Calculated properties

Within GGA-PBE, indium oxide (In$_{2}$O$_{3}$) [No. 12] is found to have a mean atomic volume of 13.8 Å³/atom. As measured, In2O3 (R-3c) has a volume of 12.61 Å³/atom (diffraction). WSTe [No. 187] (under an applied pressure of 1.5 GPa) was studied in DFT-LDA, where its mean atomic volume equals 19.8 Å³/atom.